Cs2SnGe3O9 (P63/m): theory against experiment

Volume. Calculations give 16 Å³/atom with r2SCAN+rVV10, 16.24 Å³/atom with r2SCAN and 16.35 Å³/atom with HSE06. Measurements give 16.06 Å³/atom (diffraction).